First-principles data

At the DFT (r2SCAN) level, Pt2Ni (space group Immm) (spins ferromagnetic) shows a cell parameter a of 2.732 angstrom, a b of 3.718 angstrom, a c of 8.270 angstrom, a ρ of 17.75 g/cm³ and a mean NN distance of 2.654 angstrom.
According to rVV10, Ti2NbMoSe8 (space group Cm) (+1% biaxial strain in the (100) plane) has a cell parameter a of 26.21 angstrom, a b of 3.501 angstrom, a c of 6.128 angstrom, a ρ of 5.566 g/cm³, a mean NN distance of 2.602 angstrom and a smallest first-neighbour distance of titanium of 2.591 angstrom.
Experiment gives Mo3Sb7 (Im-3m) a = 9.569 Å (cubic Ir3Ge7-type, 300 K, powder X-ray diffraction). At the DFT (r2SCAN) level, cubic Mo₃Sb₇ (space group Im3̄m, no. 229) shows a cell parameter a of 9.620 angstrom, a ρ of 8.507 g/cm³, a mean NN distance of 2.811 angstrom, a smallest first-neighbour distance of molybdenum of 2.796 angstrom and a distance from Mo to its farthest first-shell neighbor of 3.043 angstrom.
According to DFT (r2SCAN), orthorhombic CuRhLu₂Ge₄ (space group Amm2, no. 38) (-3% uniaxial strain along [010]) has a cell parameter a of 4.294 angstrom, a b of 3.839 angstrom, a c of 17.37 angstrom, a ρ of 9.357 g/cm³, a mean NN distance of 2.534 angstrom and a smallest first-neighbour distance of lutetium of 3.004 angstrom.
At the DFT (PBEsol) level, monoclinic Co₂Fe₃Mn (space group Pm, no. 6) shows a cell parameter a of 2.432 angstrom, a b of 3.947 angstrom, a c of 6.845 angstrom, a ρ of 8.599 g/cm³, a mean NN distance of 2.414 angstrom and a lattice angle β of the conventional cell of 90.03 deg.
Measurements on GaAgSe2 (I-42d) at ambient pressure find a = 5.988, c = 10.88 Å. Measurements on GaAgSe2 (chalcopyrite, I-42d) at ambient pressure find a density of 5.84 g/cm³ (X-ray). According to hybrid DFT (HSE06), chalcopyrite GaAgSe₂ (space group I4̄2d, no. 122) (at 2 GPa) has a cell parameter a of 5.966 angstrom, a c of 10.90 angstrom, a ρ of 5.745 g/cm³, a mean NN distance of 2.459 angstrom, a smallest first-neighbour distance of silver of 2.629 angstrom and a distance from Ag to its farthest first-shell neighbor of 2.629 angstrom.
According to DFT (r2SCAN), orthorhombic SnSr₃F₂ (space group Cmcm, no. 63) (at 1 GPa) has a cell parameter a of 9.502 angstrom, a b of 12.38 angstrom, a c of 5.517 angstrom, a ρ of 4.293 g/cm³, a mean NN distance of 2.609 angstrom and a mean distance between the Sr site and its first-shell neighbors of 2.435 angstrom.
At the DFT (r2SCAN) level, orthorhombic PdPtSi (space group Amm2, no. 38) (+3% uniaxial strain along [100]) shows a cell parameter a of 3.666 angstrom, a b of 11.11 angstrom, a c of 6.379 angstrom, a ρ of 12.63 g/cm³, a mean NN distance of 2.426 angstrom and a smallest first-neighbour distance of platinum of 2.375 angstrom.
At the DFT (r2SCAN) level, Pb4Sn4SeTe7 (space group R3m) shows a cell parameter a of 4.531 angstrom, a c of 88.81 angstrom, a ρ of 7.182 g/cm³, a mean NN distance of 3.171 angstrom, a smallest first-neighbour distance of tin of 3.162 angstrom and a distance from Sn to its farthest first-shell neighbor of 3.216 angstrom.
At the DFT (r2SCAN) level, tetragonal InAg₂CuBa (space group I4mm, no. 107) (+1.5% uniaxial strain along [001]) shows a cell parameter a of 4.923 angstrom, a c of 10.08 angstrom, a ρ of 7.221 g/cm³, a mean NN distance of 2.821 angstrom, a smallest first-neighbour distance of copper of 2.646 angstrom and a distance from Cu to its farthest first-shell neighbor of 2.669 angstrom.
According to DFT (r2SCAN), rhombohedral GaPd₆Ba₂As (space group R3̄m, no. 166) (-0.5% uniaxial strain along [0001]) has a cell parameter a of 6.678 angstrom, a c of 17.00 angstrom, a ρ of 8.027 g/cm³, a mean NN distance of 2.620 angstrom, a smallest first-neighbour distance of gallium of 2.502 angstrom and a distance from Ga to its farthest first-shell neighbor of 2.502 angstrom.
According to rev-vdW-DF2, CrSCl (space group P3m1) (at 4 GPa) has a cell parameter a of 3.357 angstrom, a c of 5.420 angstrom, a ρ of 3.751 g/cm³, a mean NN distance of 2.347 angstrom, a smallest first-neighbour distance of chromium of 2.298 angstrom and a distance from Cr to its farthest first-shell neighbor of 2.445 angstrom.
Measurements on Ar (Fm-3m) find a = 5.312 Å (fcc, 4.2 K). At the HSE06+D3 level, fcc Ar (space group Fm-3m) (remark: doubtful: two programs disagree under rVV10) shows a cell parameter a of 5.546 angstrom, a mean NN distance of 3.922 angstrom, a smallest first-neighbour distance of argon of 3.922 angstrom and a distance from Ar to its farthest first-shell neighbor of 3.922 angstrom.
According to DFT (r2SCAN), GeSn4S2Te3 (space group I4/mmm) has a cell parameter a of 4.303 angstrom, a c of 30.50 angstrom, a ρ of 5.849 g/cm³ and a mean NN distance of 2.967 angstrom.
At the hybrid DFT (HSE06) level, monoclinic Pb₅SrTe₆ (space group C2/m, no. 12) shows a cell parameter a of 8.026 angstrom, a b of 13.90 angstrom, a c of 8.025 angstrom, a ρ of 7.431 g/cm³, a mean NN distance of 3.253 angstrom and a lattice angle β of the conventional cell of 109.5 deg.
According to DFT (PBEsol), KNbS3 (space group Amm2) (-2.4% uniaxial strain along [001]) has a cell parameter a of 4.684 angstrom, a b of 6.912 angstrom, a c of 7.002 angstrom, a ρ of 3.343 g/cm³, a mean NN distance of 2.475 angstrom and a distance from Nb to its farthest first-shell neighbor of 2.428 angstrom.
At the r²SCAN+rVV10 level, trigonal NbHf₂Se₃Te₃ (space group P3m1, no. 156) shows a cell parameter a of 3.756 angstrom, a c of 19.65 angstrom, a ρ of 7.398 g/cm³ and a mean NN distance of 2.739 angstrom.
At the DFT (r2SCAN) level, monoclinic Cr₂Sc₂CSi₂ (space group C2/m, no. 12) (+1% uniaxial strain along [001]) shows a cell parameter a of 10.34 angstrom, a b of 3.478 angstrom, a c of 6.769 angstrom, a ρ of 4.357 g/cm³, a mean NN distance of 2.158 angstrom and a smallest first-neighbour distance of chromium of 1.878 angstrom.
At the r²SCAN+D3(BJ) level, orthorhombic CI₃F (space group Pnma, no. 62) (at 4.5 GPa) shows a cell parameter a of 7.947 angstrom, a b of 9.959 angstrom, a c of 6.465 angstrom, a ρ of 5.345 g/cm³, a mean NN distance of 1.830 angstrom and a smallest first-neighbour distance of carbon of 1.358 angstrom.
According to HSE06+D3, cubic SiBr₄ (space group I4̄3m, no. 217) (remark: doubtful: two programs disagree under rev-vdW-DF2) has a cell parameter a of 7.574 angstrom.
At the DFT (r2SCAN) level, triclinic Co₂Zr₂HfSc₂ (space group P1, no. 1) shows a cell parameter a of 5.781 angstrom, a b of 6.616 angstrom, a c of 7.904 angstrom, a ρ of 6.954 g/cm³, a mean NN distance of 2.579 angstrom and a smallest first-neighbour distance of zirconium of 2.517 angstrom.
According to DFT (PBEsol), orthorhombic Ni₂Co₃Fe₃ (space group Immm, no. 71) has a cell parameter a of 2.960 angstrom, a b of 3.826 angstrom, a c of 15.31 angstrom, a ρ of 8.841 g/cm³ and a mean NN distance of 2.395 angstrom.
At the r²SCAN+D3(BJ) level, rhombohedral SnBiPS₆ (space group R3, no. 146) (+1.5% biaxial strain in the (0001) plane) shows a cell parameter a of 6.345 angstrom, a c of 17.09 angstrom, a ρ of 4.606 g/cm³, a mean NN distance of 2.357 angstrom, a smallest first-neighbour distance of sulfur of 2.244 angstrom and a distance from S to its farthest first-shell neighbor of 2.286 angstrom.
At the DFT (r2SCAN) level, Rb4O8ICl3 (space group Imm2) (-1% uniaxial strain along [010]) shows a cell parameter a of 6.476 angstrom, a b of 15.51 angstrom, a c of 6.496 angstrom, a ρ of 3.578 g/cm³, a mean NN distance of 1.970 angstrom and a smallest first-neighbour distance of oxygen of 1.573 angstrom.